Computed values

When Sr (space group Im-3m) is calculated with PBEsol, the volume is 51 Å^3/atom. Measurements on Sr (Fm-3m) find a volume of 56.32 Å³/atom (diffraction).
We ran PBEsol on trigonal GaBNP (space group P3m1) (biaxial ε_∥ = +3.6%, (0001) plane) and found that its volume is 12 Å^3/atom.
We ran TPSS on B1 CdSe and found that its volume is 23 Å^3/atom. When CdSe (P63mc) is measured, the volume is 28.05 Å³/atom (diffraction).
When 3R-CaSi₂ (space group R-3m) (P = 4 GPa) is calculated with optB88-vdW, the volume is 21 Å^3/atom. Experimentally, CaSi2 (P-3m1) at ambient pressure has a volume of 22.25 Å³/atom (diffraction).
We ran SevenNet-0 (machine-learned potential) on L12 TiPd3 (space group Pm-3m) (-1.6% uniaxial strain along [001]) and found that its volume is 15 Å^3/atom. As measured, unstrained TiPd3 (Pm-3m) has a volume of 13.94 Å³/atom (diffraction).
We ran PBEsol on kotulskite (PdTe) (space group P6₃/mmc) (biaxial ε_∥ = +1.5%, (0001) plane) and found that its volume is 21 Å^3/atom. Experimentally, unstrained PdTe (P63/mmc) has a volume of 21.17 Å³/atom (diffraction).
When hexagonal LaAuGe (space group P6₃mc) (biaxial ε_∥ = -1.5%, (0001) plane) is calculated with r2SCAN, the volume is 24 Å^3/atom. In experiments on unstrained LaAuGe (P63mc), the volume is 23.45 Å³/atom (diffraction).
We ran PBEsol on tetragonal Al₂TaRu₃ (space group P4/mmm) and found that its volume is 14 Å^3/atom.
When α-Ta₂C (P = 3 GPa) is calculated with PBEsol, the volume is 13 Å^3/atom. In experiments on Ta2C (P-3m1) at ambient pressure, the volume is 13.77 Å³/atom (293 K, diffraction).
We ran LDA on CuAu-ordered Ga₀.₅Al₀.₅N and found that its volume is 11 Å^3/atom.
When wurtzite ZnSe (space group P6₃mc) is calculated with MACE-MPA-0 (machine-learned potential), the volume is 24 Å^3/atom. Experimentally, it has a volume of 22.39 Å³/atom (diffraction).
When L10 TiGa (space group P4/mmm) is calculated with PBE, the volume is 16 Å^3/atom.
When trigonal SiS₂ (space group P3₂21) is calculated with PET-OMAD-S (machine-learned potential), the volume is 21 Å^3/atom. Experiment gives SiS2 (I-42d) a volume of 21.34 Å³/atom (diffraction).
When cubic ordered Ga₀.₇₅Al₀.₂₅Sb (space group P-43m) is calculated with PBEsol, the volume is 29 Å^3/atom.
When tetragonal Sr₂HgN₂ (space group I4/mmm) is calculated with PBEsol, the volume is 20 Å^3/atom.
When rock-salt ZrN is calculated with RPBE, the volume is 12 Å^3/atom. Experimentally, it has a volume of 11.99 Å³/atom (diffraction).
When rhombohedral NaSbTe₂ (space group R-3m) is calculated with PET-OMAD-S (machine-learned potential), the volume is 31 Å^3/atom.
We ran r2SCAN on hexagonal VSe (space group P6₃/mmc) (remark: not the ground state; doubtful) and found that its volume is 19 Å^3/atom. Measurements on it find a volume of 16.59 Å³/atom (diffraction).
We ran SCC-DFTB (tight binding) on dhcp Ag (input structure in space group P63/mmc) and found that its volume is 19 Å^3/atom. Measurements on Ag (P63/mmc) find a volume of 18.04 Å³/atom (diffraction).
We ran PET-MAD-S 1.6 (machine-learned potential) on hexagonal Ta₂MoN₃ (space group P-6m2) and found that its volume is 11 Å^3/atom.
We ran PBEsol on hexagonal LaCl3 (space group P63/m) (-3% biaxial strain in the (0001) plane) and found that its volume is 25 Å^3/atom.
When cubic AuAgLi₂ (space group Fm-3m) is calculated with PBEsol, the volume is 15 Å^3/atom.
We ran r2SCAN on trigonal BeAl₂C₂ (space group P-3m1) and found that its volume is 10 Å^3/atom.
We ran PBE+D3(BJ) on cubic GaSb (P = 8 GPa) and found that its volume is 26 Å^3/atom.
We ran LDA on trigonal HfTaC (space group P3m1) and found that its volume is 14 Å^3/atom.
When ZrPtGe (space group F-43m) (-3% uniaxial strain along [110]) is calculated with PW91, the volume is 20 Å^3/atom. In experiments on unstrained ZrPtGe (Pnma), the volume is 16.91 Å³/atom (295 K, diffraction).
We ran PBE on rock-salt ZnO (space group Fm-3m) and found that its volume is 10 Å^3/atom. When ZnO (P63mc) is measured, the volume is 11.90 Å³/atom (293 K, diffraction).
We ran PBEsol on D022 TaAl3 (space group I4/mmm) (-3.6% biaxial strain in the (110) plane) and found that its volume is 15 Å^3/atom. In the lab, unstrained TaAl3 (I4/mmm) shows a volume of 15.75 Å³/atom (293 K, diffraction).
We ran PBEsol on β-SnTe and found that its volume is 31 Å^3/atom. In the lab, it shows a volume of 31.11 Å³/atom (diffraction).
We ran r2SCAN on hexagonal AlWRuC (space group P-6m2) and found that its volume is 12 Å^3/atom.
We ran PBEsol on rhombohedral perovskite LaAlO₃ (biaxial ε_∥ = +1%, (0001) plane) and found that its volume is 11 Å^3/atom. Experimentally, unstrained LaAlO3 (R-3c) has a volume of 10.85 Å³/atom (diffraction).
We ran PBEsol on tetragonal BNO₄ (space group I-4) and found that its volume is 8 Å^3/atom.